EV93 predicts that a (10-10)-oriented surface of Cs2KI3 (No. 164) (13.6 Å thick) has an electron affinity (EA) of 2.0 eV. PBEsol+SOC predicts that zinc-blende MgSe has a calculated widest DOS gap near the Fermi level EF of 2.375 eV and a calculated energy gap between occupied and unoccupied states of 2.375 eV. In the lab, it shows a band gap of 4.05 eV (zinc blende, 300 K). vdW-DF-cx gives a neutral titanium vacancy defect (Vac_Ti) (site 2 of 2) in NaLaTi2O6 (No. 146) (periodic cell with 40 atoms) a total spin moment per cell of 3.998 μ_B and a highest spin moment of any atom of 0.745 μ_B. TPSS gives B4PAs2Sb (No. 8) (remark: doubtful) an average electron effective mass of 0.29 m_e. optB86b-vdW gives the (100) surface of SrAu2Zn2 (I4/mmm) (6.3 Å film) (remark: doubtful) a density of states within about 0.2 eV of the Fermi energy of 0.381 states/eV per atom. PBEsol predicts that the (100) surface of Ag2HgGeTe4 (I-42m) (12.7 Å film) has a calculated band gap of 0.7 eV. PBEsol gives PbGe4SeSTe3 (No. 8) a formation energy per atom of -0.2 eV/atom. LDA predicts that Pb6Te3SeBr4 (No. 1) (remark: doubtful: it includes the strain energy of another functional's geometry) has a formation energy per atom of -0.7 eV/atom. r²SCAN predicts that a (11-20)-oriented surface of Sb4Te3 (No. 166) (8.6 Å thick) has an average nearest-neighbor distance of 2.844 Å, a slab thickness between the outermost nuclei of 6.510 Å and a shortest interatomic distance of 2.730 Å. PBEsol gives Sr4NbSb3O14 (No. 8) a mean atomic volume of 14 Å³ per atom. HSE06 gives normal spinel MgAl2O4 a mean atomic volume of 9 Å³ per atom. As measured, MgAl2O4 (Fd-3m) has a volume of 9.45 Å³/atom (diffraction). LDA gives a (100)-oriented surface of Zr2N2O (No. 139) (8.0 Å thick) a VBM depth below vacuum of 5.1 eV.